Simulation summary

LiMn4O8 [Cm] by r2SCAN+U → maximum local magnetic moment 3.34 Bohr magnetons, μ_0M 0.00 T, energy of the lowest non-ferromagnetic order relative to the ferromagnetic state -9 meV per magnetic atom
rhombohedral Co3H3Ni4 [R-3m, No. 166], double counting: fixed, bands: r2scan, kelvin: 600 by r2SCAN+DMFT at 600 K with a fixed double counting, paramagnetic → DMFT spectral gap in the paramagnetic state 0.0 eV, largest screened local moment along one axis from paramagnetic DMFT 0.61 Bohr magnetons, max. local √⟨m_z²⟩ (DMFT) 1.52 Bohr magnetons
tetragonal CoNi2Zn [I4/mmm, No. 139] by DFT-r2SCAN → net magnetic moment μ 0.7 μB/atom
monoclinic Ca2La6N9Ni3Y [C2/m, No. 12] by DFT-r2SCAN (remark: the magnetic order is undecided) → maximum local magnetic moment 0.60 Bohr magnetons, μ_0M 0.07 T, abs(P(E_F)) 86 %, energy of the lowest non-ferromagnetic order relative to the ferromagnetic state 3 meV per magnetic atom
Sc2Co3Si [P63/mmc], (0001) surface, no spin by DFT-PBEsol → surface energy per unit area 2.3 J m-2
orthorhombic Ir3Ni4SeTa2 [Immm, No. 71] by r2SCAN+rVV10 → volume 14 Å^3/atom
LiFeAu2Al2 [P-3m1] by DFT-r2SCAN → B_0 85 GPa
rhombohedral Ca2SSi3 [R-3m, No. 166], compare: mixture by RPBE → RPBE equilibrium volume 23.07 Å^3/atom, E_form (GGA-RPBE) -0.844 eV atom⁻¹
orthorhombic O6Sn2Zr [Pbcn, No. 60] by DFT-r2SCAN → volume 12 Å^3/atom
orthorhombic CuFeSSe [I212121, No. 24] by r2SCAN+rVV10 → density 4.98 g cm⁻³, energy relative to competing phases 16 meV atom⁻¹, crystal binding energy relative to isolated atoms 4.14 eV atom⁻¹
ZnGeSiO5 [C2/c] by r2SCAN+rVV10 → formation energy from the elements -2.2 eV atom⁻¹
tetragonal H4MnN2 [P42/nmc, No. 137] by r2SCAN+rVV10 → G 14 GPa, Young modulus 37 GPa
LaCu2Au4 [P42/ncm] by DFT-r2SCAN → density 13.69 g cm⁻³, energy relative to competing phases 85 meV atom⁻¹, crystal binding energy relative to isolated atoms 4.03 eV atom⁻¹, total DOS at the Fermi energy 0.30 per eV per atom
orthorhombic CZr3 [Pnma, No. 62] by DFT-r2SCAN (remark: the magnetic order is undecided) → net magnetic moment μ 0.2 μB/atom
tetragonal titanium dioxide (TiO2) [P42/n, No. 86] by DFT-r2SCAN → calculated bandgap energy 3.9 eV; vs measured: TiO2 (phase not stated): band gap 3.0 eV (298 K)
Hg4Po3Te [P-43m] by r2SCAN+rVV10 → formation energy from the elements -0.1 eV atom⁻¹
tetragonal BCuO2 [I-42d, No. 122] by DFT-HSE06 → volume 8 Å^3/atom
orthorhombic CoGeS3 [C2221, No. 20], double counting: following, bands: r2scan, kelvin: 600 by r2SCAN+DMFT at 600 K → smaller of the magnetic-ion shares of the valence and conduction band edge states in DMFT, taken as 0 when no gap exists or a wide band sets it 43 %
MgSb4Te4 [P-3m1] by r2SCAN+rVV10 → formation energy from the elements -0.3 eV atom⁻¹
monoclinic F5Sb2 [C2, No. 5] by r2SCAN+rVV10 → density 4.96 g cm⁻³, energy relative to competing phases 14 meV atom⁻¹, crystal binding energy relative to isolated atoms 3.81 eV atom⁻¹
coesite (SiO2) [C2/c] by DFT-r2SCAN → calculated smallest direct gap 6.72 eV; vs measured: SiO2 (P42/mnm): optical gap 8.75 eV (single crystal, 290 K, optical absorption threshold)
tetragonal CuO2Pt [I4122, No. 98] by r2SCAN+U → net magnetic moment μ 0.0 μB/atom
SrCaCrTiO6 [Pc] by r2SCAN+U → net magnetic moment μ 0.0 μB/atom
orthorhombic LiS4ScZn2 [Pmn21, No. 31] by r2SCAN+rVV10 → formation energy from the elements -1.4 eV atom⁻¹